compound & symmetry & case & theory & result & experiment \\
\hline
Rb3ScCl6 & R-3 & - & PET-OMat-S (machine-learned potential) & C44 4.29 GPa; highest zone-center phonon frequency of the computed cell 266.8 cm^-1; ν_VRH 0.380; v_L (polycrystal) 2.722 km/s; v_t (polycrystal) 1.197 km/s; Debye temperature (elastic) 123.6 K & - \\
LuCu2O4 & I41/a & - & vdW-DF2 & magnetic moment per atom 0.00 μB/atom & - \\
Zr2Ta2Rh & I4/mmm & - & PBEsol & frequency of the lowest Γ-point optical mode (negative values denote imaginary frequencies) 84.03 cm^-1; phonon-limited basal-plane resistivity at 300 K 27.12 micro-ohm cm; phonon-induced electrical resistivity in the c direction at 300 K 74.67 micro-ohm cm; electron-phonon coupling parameter 0.693; electron mean free path (EMFP) at 300 K 3.096 nm & - \\
SrTiSb & I4/mmm & -0.5% biaxial strain in the (110) plane & MACE-MPA-0 (machine-learned potential) & frequency of the lowest Γ-point optical mode (negative values denote imaginary frequencies) 72.36 cm^-1 & - \\
ordered Cs0.5K0.25Rb0.25AuSe & Imm2 & +2% strain applied along the [100] axis & SCAN & theoretical band gap E_g 2.05 eV & - \\
HfZr2Ru3 & P4/mmm & - & LDA & D(E) averaged from about 0.4 eV below to about 0.4 eV above E_F 0.372 states/eV per atom & - \\
coesite (SiO2) & C2/c & +2.4% biaxial (100) strain at constant perpendicular cell length & HSE06 & theoretical smallest valence-to-conduction band gap at the same k-point 7.462 eV & unstrained SiO2 (P42/mnm): optical gap = 8.75 eV (single crystal, 290 K, optical absorption threshold) \\
ScInGaN3 & P3m1 & - & r2SCAN & theoretical band gap E_g 2.05 eV & - \\
H3F2 & P1 & P = 6 GPa & HSE06+BSE & binding energy of the lowest zero-momentum exciton 2.098 eV; E_opt (first bright exciton) 8.798 eV; refractive index at λ = 589 nm from the Bethe–Salpeter equation 1.435 & - \\
Ta2AuGa & Cmm2 & - & PBEsol & heat of formation -0.12 eV per atom & - \\
SnNi3Ge2 & P6/mmm & - & r2SCAN+rVV10 & D(E) averaged from about 0.2 eV below to about 0.2 eV above E_F 0.574 states/eV per atom & - \\
Al4N3P & Cm & - & MN12-L & theoretical smallest valence-to-conduction band gap at the same k-point 1.219 eV & - \\